Calculated properties

We ran r²SCAN on an Ag substitutional (site 4 of 4) in Mn (I-43m) (1 in 29) (remark: doubtful: the cells may be in different spin or electronic states, so their differences needn't come from the stated change) and found that its unit-cell edge length a is 9.222 angstrom, its mean distance between the dopant and its 13 nearest neighbours is 2.775 angstrom and its lattice volume change on a per-atom basis is -5.637 %. When Cs2NaTiF6 (Fm-3m) is calculated with GGA-PBEsol, the unit-cell edge length a is 8.725 angstrom. When a substitutional W impurity at the Sb site in Cu3SbS4 (P-43m) (1 in 4) is calculated with r²SCAN, the unit-cell edge length a is 5.354 angstrom, the mean distance between the dopant and its 4 nearest neighbours is 2.243 angstrom and the lattice volume change on a per-atom basis is -1.076 %. We ran r²SCAN on Te substituting for As (site 1 of 2) in Ga4As3Bi (C2) (1 in 18) and found that its unit-cell edge length a is 8.295 angstrom, its cell length b is 11.78 angstrom, its unit-cell edge length c is 4.157 angstrom, its mean distance between the dopant and its 4 nearest neighbours is 2.747 angstrom and its lattice volume change on a per-atom basis is 1.710 %. When Re substituting for Zn in zinc-blende ZnS (F-43m) (25% Re) is calculated with r²SCAN, the unit-cell edge length a is 5.387 angstrom and the mean distance between the dopant and its 4 nearest neighbours is 2.302 angstrom. When a substitutional Ta impurity at the W site (site 2 of 3) in W3MoSe3Te5 (Cm) (1 in 6) is calculated with r2SCAN+rVV10, the unit-cell edge length a is 28.27 angstrom, the cell length b is 3.470 angstrom, the unit-cell edge length c is 6.009 angstrom, the mean distance between the dopant and its 6 nearest neighbours is 2.695 angstrom and the lattice volume change on a per-atom basis is 0.460 %. When In2GaAlP4 (Amm2) is calculated with r²SCAN, the unit-cell edge length a is 4.009 angstrom, the cell length b is 8.018 angstrom and the unit-cell edge length c is 11.41 angstrom. When a (100) film of SrMnRhGe2 (about 8 Å thick) is calculated with GGA-PBEsol, the unit-cell edge length a is 4.108 angstrom, the cell length b is 10.84 angstrom, the mean distance to the closest neighbouring atom is 2.563 angstrom and the thickness d from the bottommost to the topmost atom is 6.502 angstrom. When PbHfO3 (P-1) is calculated with r²SCAN, the unit-cell edge length a is 3.993 angstrom, the cell length b is 5.845 angstrom and the unit-cell edge length c is 6.998 angstrom. We ran GGA-PBEsol on a substitutional S impurity at the O site (6-fold site) in Li3SbO4 (P2/c) (6.25% S) and found that its unit-cell edge length a is 5.227 angstrom, its cell length b is 6.238 angstrom, its unit-cell edge length c is 5.196 angstrom, its mean distance between the dopant and its 6 nearest neighbours is 2.322 angstrom and its lattice volume change on a per-atom basis is 6.268 %. When a substitutional Gd impurity at the La site in SrLaRh5As2 (P4/mmm) (1 in 4) is calculated with GGA-PBEsol, the unit-cell edge length a is 4.176 angstrom, the unit-cell edge length c is 9.178 angstrom, the mean distance between the dopant and its 12 nearest neighbours is 2.919 angstrom and the lattice volume change on a per-atom basis is -0.596 %. We ran r²SCAN on a substitutional Pb impurity at the Ag site in AgNiTe2 (R-3m) (1 in 7) and found that its unit-cell edge length a is 3.840 angstrom, its unit-cell edge length c is 20.91 angstrom, its mean distance between the dopant and its 6 nearest neighbours is 3.105 angstrom and its lattice volume change on a per-atom basis is 2.615 %. We ran r²SCAN on Si4Sn3Ge (P-43m) and found that its unit-cell edge length a is 5.898 angstrom. We ran r²SCAN on a substitutional Pt impurity at the Cu site in Rh2CuAl (Fm-3m) (1 in 8) and found that its unit-cell edge length a is 5.944 angstrom, its mean distance between the dopant and its 8 nearest neighbours is 2.606 angstrom and its lattice volume change on a per-atom basis is 1.323 %. When an ultrathin sheet of ZrSn2Se6 is calculated with HSE, the unit-cell edge length a is 6.636 angstrom and the thickness d from the bottommost to the topmost atom is 3.128 angstrom. When a substitutional S impurity at the O site (5-fold site) in perovskite SrSnO3 (Pnma) (1 in 24) is calculated with HSE, the unit-cell edge length a is 5.809 angstrom, the cell length b is 8.081 angstrom, the unit-cell edge length c is 5.792 angstrom, the mean distance between the dopant and its 2 nearest neighbours is 2.346 angstrom and the lattice volume change on a per-atom basis is 3.060 %. When TiTa4Mo (P-1) is calculated with r²SCAN, the unit-cell edge length a is 4.621 angstrom, the cell length b is 5.401 angstrom, the unit-cell edge length c is 5.428 angstrom, the volumetric mass density is 13.79 g cm⁻³, the mean distance to the closest neighbouring atom is 2.753 angstrom and the mean Ti–neighbor distance (8 nearest neighbors) is 2.850 angstrom. When L12 Ni3In is calculated with GGA-PBEsol, the unit-cell edge length a is 3.684 angstrom. As measured, it has a = 3.75 Å (powder). We ran r²SCAN on Zn2Ga (I4/mmm) and found that its unit-cell edge length a is 3.601 angstrom and its unit-cell edge length c is 7.392 angstrom. When Ti4GaSiC2 (P-6m2) is calculated with r²SCAN, the unit-cell edge length a is 3.062 angstrom and the unit-cell edge length c is 13.06 angstrom. We ran HSE on Pb4SnS4Se (Cm) and found that its unit-cell edge length a is 14.04 angstrom, its cell length b is 4.223 angstrom, its unit-cell edge length c is 10.43 angstrom, its volumetric mass density is 7.141 g cm⁻³, its mean distance to the closest neighbouring atom is 2.900 angstrom and its β (conventional cell) is 119.7 degrees. We ran r²SCAN on TaNb4VN6 (R3) and found that its unit-cell edge length a is 5.089 angstrom and its unit-cell edge length c is 16.57 angstrom. We ran r²SCAN on SrYO (C2/m) and found that its unit-cell edge length a is 25.30 angstrom, its cell length b is 3.996 angstrom, its unit-cell edge length c is 7.843 angstrom, its volumetric mass density is 3.227 g cm⁻³, its mean distance to the closest neighbouring atom is 2.812 angstrom and its β (conventional cell) is 91.81 degrees. When Cd substituting for Cu in chalcopyrite CuGaSe2 (I-42d) (1 in 10) is calculated with r²SCAN, the unit-cell edge length a is 5.654 angstrom, the unit-cell edge length c is 11.23 angstrom, the mean distance between the dopant and its 4 nearest neighbours is 2.634 angstrom and the lattice volume change on a per-atom basis is 2.868 %. We ran r²SCAN on a substitutional B impurity at the C site in Si5C (P-4m2) (1 in 8) and found that its unit-cell edge length a is 3.586 angstrom, its unit-cell edge length c is 15.40 angstrom, its mean distance between the dopant and its 4 nearest neighbours is 2.081 angstrom and its lattice volume change on a per-atom basis is 0.639 %. We ran r²SCAN on a substitutional Ag impurity at the Rh site (next to 2 Rh and 6 Sn) in Rh3Sn4 (R-3m) (1 in 12) and found that its unit-cell edge length a is 4.138 angstrom, its unit-cell edge length c is 28.76 angstrom, its mean distance between the dopant and its 8 nearest neighbours is 2.831 angstrom and its lattice volume change on a per-atom basis is 1.114 %. We ran GGA-PBEsol on a substitutional Au impurity at the Pd site in PdSn4 (C2/m) (1 in 6) and found that its unit-cell edge length a is 9.191 angstrom, its cell length b is 9.153 angstrom, its unit-cell edge length c is 5.642 angstrom, its mean distance between the dopant and its 8 nearest neighbours is 2.873 angstrom and its lattice volume change on a per-atom basis is 0.962 %. We ran r²SCAN on gamma-TeO2 and found that its unit-cell edge length a is 4.433 angstrom, its cell length b is 4.883 angstrom and its unit-cell edge length c is 8.784 angstrom. As measured, it has a = 4.351, b = 4.898, c = 8.576 Å (diffraction, on the paper's own axes). We ran r²SCAN on a substitutional Fe impurity at the Ir site in TaIrNiZn (I-4m2) (1 in 8) and found that its unit-cell edge length a is 3.897 angstrom, its unit-cell edge length c is 7.230 angstrom, its mean distance between the dopant and its 12 nearest neighbours is 2.649 angstrom and its lattice volume change on a per-atom basis is -0.994 %. When Rb2ZnGe (Cmcm) is calculated with r²SCAN, the unit-cell edge length a is 10.96 angstrom, the cell length b is 7.899 angstrom and the unit-cell edge length c is 6.397 angstrom. We ran GGA-PBEsol on a substitutional Sn impurity at the Al site (2-fold site) in BaMn2Al9 (P6/mmm) (5.56% Sn) and found that its unit-cell edge length a is 8.133 angstrom, its unit-cell edge length c is 3.883 angstrom, its mean distance between the dopant and its 2 nearest neighbours is 2.415 angstrom and its lattice volume change on a per-atom basis is 1.971 %. When a substitutional Rh impurity at the In site in L12 Pt3In (Pm-3m) (1 in 8) is calculated with r²SCAN, the unit-cell edge length a is 4.007 angstrom, the mean distance between the dopant and its 12 nearest neighbours is 2.789 angstrom and the lattice volume change on a per-atom basis is -0.908 %.